First-principles data

With PBEsol, we obtain for UAu2Sn (R-3m) (+1.5% uniaxial strain along [1-100]) a calculated E_g of 0.00 eV.
With PBEsol, we obtain for orthorhombic B3AlAs4 (Amm2, no. 38) a lowest zone-center optical phonon frequency (negative if imaginary) of 69.49 1/cm.
With rMS-RPBEl, we obtain for a two-dimensional crystal of ordered SnSe0.5Te0.5 (at the lattice parameters of Ge2SeTe) a calculated E_g of 0.00 eV.
Calculations on tetragonal Cu6SrAs2 (P4/mmm, no. 123) with mBEEF yield a calculated E_g of 0.00 eV.
With PET-OMat-S (machine-learned potential), we obtain for HfMnAu6 (C2/m) (+1.2% uniaxial strain along [010]) a strain energy per atom of 0.489 meV/atom and a uniaxial tensile stress (negative in compression) of 0.782 GPa.
Calculations on trigonal Ni2AgCo7 (P3m1, no. 156) with PBEsol yield a net magnetic moment μ of 1.26 μ_B/atom.
Calculations on hexagonal ZrNb2TaS8 (P-6m2, no. 187) with GFN1-xTB (tight binding) (remark: doubtful: it relaxed to a cell whose proportions differ from the given one's by over 8%; without LO-TO splitting) yield a highest-frequency Γ mode without LO–TO splitting of 362 1/cm.
With r2SCAN+rVV10, we obtain for trigonal BiInCsH (P3m1, no. 156) a modulus of rigidity (Hill average) of 13.06 GPa, a polycrystalline Young's modulus (Hill) of 32.81 GPa, an elastic modulus C11 of 53.79 GPa, an elastic modulus C12 of 17.42 GPa and an elastic modulus C13 of 13.07 GPa.
With PET-OMAD-S (machine-learned potential), we obtain for monoclinic Si5Ge6C (Pm, no. 6) a modulus of rigidity (Hill average) of 49.42 GPa, a polycrystalline Young's modulus (Hill) of 123.8 GPa, a Poisson's ratio (Voigt–Reuss–Hill average) of 0.253, a theoretical Vickers hardness (H_v, empirical model) of 7.463 GPa, an isotropic aggregate V_P of 5.979 km/s and a shear sound speed (polycrystalline) of 3.439 km/s.
With WC, we obtain for orthorhombic SnNa2I4 (Cmmm, no. 65) a Debye temperature Θ_D from the average sound velocity of 123.0 K.
With PBEsol, we obtain for Cd2SeTe (P-4m2) (+2% uniaxial strain along [100]) a lowest zone-center optical phonon frequency (negative if imaginary) of 38.05 1/cm.
Calculations on tetragonal Au6Ba2SiGe (P4mm, no. 99) with PBEsol yield an electronic DOS in a window of about ±0.2 eV centered on the Fermi energy of 0.493 states/eV per atom.
With r2SCAN, we obtain for cubic GaCo3 (Pm-3m, no. 221) an electronic DOS in a window of about ±0.2 eV centered on the Fermi energy of 1.116 states/eV per atom, a mean Fermi speed of 2.542 10⁵ m/s, a spin polarization near E_F of -68.27 % and a maximum local spin moment of 1.640 Bohr magnetons.
With r2SCAN+D3(BJ), we obtain for Nb3VSe10 (Pm) a ρ of 5.190 g cm⁻³, a mean distance to the closest neighbouring atom of 2.371 angstrom, a unit cell dimension a of 8.136 angstrom, a b-axis lattice constant of 4.909 angstrom, a c-axis lattice parameter of 8.970 angstrom and a β (conventional cell) of 91.42 degrees.
With PBEsol, we obtain for monoclinic Pd6PtCoSi8 (Pm, no. 6) a mean atomic volume of 14.2 Å³ per atom.
Calculations on NaC9H7O7 (P-1) (-1% uniaxial strain along [001]) with PBEsol (remark: doubtful: two programs disagree under PBEsol) yield an electron effective mass of 6.47 m_e.
With r2SCAN, we obtain for orthorhombic Ni4Y3Ge4 (Immm, no. 71) an electronic DOS in a window of about ±0.4 eV centered on the Fermi energy of 0.554 states/eV per atom, a modulus of rigidity (Hill average) of 78.69 GPa, a polycrystalline Young's modulus (Hill) of 194.4 GPa, a Poisson's ratio (Voigt–Reuss–Hill average) of 0.235, an isotropic aggregate V_P of 5.627 km/s and a shear sound speed (polycrystalline) of 3.311 km/s.
With PBEsol, we obtain for trigonal Cd2Ag2ScLaAs4 (P3m1, no. 156) a formation energy per atom of -0.57 eV per atom.
With sX-LDA, we obtain for orthorhombic SnCaO2 (Pmmn, no. 59) a calculated E_g of 0.84 eV.
With MACE-MPA-0 (machine-learned potential), we obtain for orthorhombic Ag3ClI2 (Imm2, no. 44) a compression modulus of 27 GPa.
With LDA, we obtain for trigonal InAl5As3Bi3 (P3m1, no. 156) a calculated E_g of 0.00 eV.
With LDA, we obtain for hexagonal ordered Mg0.5Zn0.5Se (P-6m2, no. 187) (uniaxial [0001] strain of +3%) a lowest zone-center optical phonon frequency (negative if imaginary) of -115.2 1/cm.
Calculations on a two-dimensional crystal of ordered SnSe0.75Te0.25 (under an in-plane biaxial strain of +0.75%) with r2SCAN (remark: doubtful) yield an electron effective mass of 0.18 m_e.
Calculations on Co2Pt2Ni3 (R-3m) (-3.6% uniaxial strain along [1-100]) with PET-OMat-S (machine-learned potential) yield a mean atomic volume of 12.4 Å³ per atom.
With vdW-DF-cx, we obtain for triclinic InCdLiTe2Se (P1, no. 1) (P1 atomic arrangement with 56% mixed pairs) (remark: doubtful: it includes the strain energy of another functional's geometry) a formation energy per atom of -0.58 eV per atom.
Calculations on triclinic C6H8Cl6Cu2N4 (P-1, no. 2) (under biaxial strain of -0.8% in the (001) plane) with SOGGA11 (remark: not the ground state) yield a net magnetic moment μ of 0.08 μ_B/atom.
Calculations on K2TiFCl4 (P4/mmm) with r2SCAN yield a ρ of 2.270 g cm⁻³, a mean distance to the closest neighbouring atom of 2.520 angstrom, a unit cell dimension a of 7.282 angstrom, a c-axis lattice parameter of 3.958 angstrom and a mean distance d_avg of the 2 nearest atoms from the Ti site of 1.979 angstrom.
With r2SCAN, we obtain for trigonal WMnPbO6 (P312, no. 149) an elastic modulus C44 of 42.25 GPa, a maximum local spin moment of 2.831 Bohr magnetons, a Poisson's ratio (Voigt–Reuss–Hill average) of 0.307, an isotropic aggregate V_P of 4.853 km/s, a shear sound speed (polycrystalline) of 2.560 km/s and a Debye temperature Θ_D from the average sound velocity of 358.9 K.
With rev-vdW-DF2, we obtain for AgGaP2Se6 (P-31c) (+1% biaxial strain in the (0001) plane) (remark: doubtful: the gap is so narrow that the bands may be inverted) an electron effective mass of 0.16 m_e.
Calculations on orthorhombic MnCu2AgSe4 (Ama2, no. 40) with OFR2 (remark: doubtful: it includes the strain energy of another functional's geometry) yield a formation energy per atom of -0.22 eV per atom.
As measured, SrO (Fm-3m) has a bulk modulus of 91 GPa (powder, high-pressure X-ray diffraction). With N12, we obtain for NaCl-type SrO (remark: doubtful) a compression modulus of 92 GPa.
Calculations on trigonal Sn6Cu3Ag2Pd (P3m1, no. 156) (uniaxial [0001] strain of +1%) with PBEsol yield a mean atomic volume of 20.0 Å³ per atom.